First-principles data

formula & symmetry & system & theory & remark & result & observed \\
\hline
Na2TaNbO6 & R3 & -0.5% uniaxial strain along [0001] & HSE06@PBE & - & calculated E$_{g}$^dir 4.542 eV & - \\
PbZrO3 & Amm2 & +1.5% uniaxial strain along [010] & vdW-DF-cx & - & atomic volume 14.6 A^3/atom & unstrained PbZrO3 (Amm2): volume = 14.36 Å³/atom (diffraction) \\
silica & P6$_{3}$22 & - & Tersoff (force field) & without LO-TO splitting & ω$_{max}$(Γ) 1239 cm⁻¹ & SiO2 (rutile (stishovite), P42/mnm): highest zone-centre phonon = 967 cm⁻¹ (Raman scattering) \\
Bi1 Sb1 Te4 & P-6m2 & - & rev-vdW-DF2 & - & lowest zone-center optical phonon frequency (negative if imaginary) -28.26 cm⁻¹ & - \\
Bi3 Cs5 Sr2 & I4/mmm & - & PET-OMat-S (machine-learned potential) & - & bulk modulus 12 GPa & - \\
K2 Mg1 O2 & Immm & same cell size and shape as K$_{2}$PdO$_{2}$ & PBE & - & calculated bandgap 0.99 eV & - \\
Al6 Ta1 Ti1 & Cmmm & - & r²SCAN & - & formation energy from the elements -0.41 eV/atom & - \\
4H-germanium & - & biaxially strained by +2% in the (0001) plane, cell otherwise fixed & PET-OMAD-S (machine-learned potential) & - & strain energy 8.073 meV per atom; ⟨σ$_{∥}$⟩ (tension positive) 2.751 GPa & - \\
Co1 Mn2 Na1 O6 & C2/m & - & r²SCAN & - & largest single-site spin moment (m$_{max}$) 2.940 μ_B & - \\
Sn2S3Se & Pm & +3% biaxial strain in the (100) plane & PBE+D3 & - & electron effective mass m* 0.34 m_0 & - \\
wurtzite aluminum phosphide & - & under biaxial strain of -3.6% in the (11-20) plane & MACE-MPA-0+D3(BJ) (machine-learned potential) & - & atomic volume 19.5 A^3/atom & - \\
Cd1 Hg1 S1 Se1 & R3m & under biaxial strain of -1.5% in the (0001) plane & PBEsol & - & atomic volume 26.4 A^3/atom & - \\
molybdenum monoarsenide & I4$_{1}$md & same cell size and shape as NbAs & RPBE & - & DOS within ~0.2 eV of E$_{F}$ 0.767 states/eV per atom; average v$_{F}$ 3.256 10⁵ m/s & - \\
zirconium germanate & Cmmm & - & SevenNet-0 (machine-learned potential) & without LO-TO splitting & ω$_{max}$(Γ) 750 cm⁻¹ & ZrGeO4 (I41/a): highest zone-centre phonon = 802 cm⁻¹ (powder, Raman spectroscopy) \\
Cd6Sn2Se7Te & Pm & - & PET-OMAD-S (machine-learned potential) & - & atomic volume 23.9 A^3/atom & - \\
Al3 In1 N4 & P3m1 & - & PBE & - & directionally averaged hole effective mass (harmonic mean) 0.710 m_0 & - \\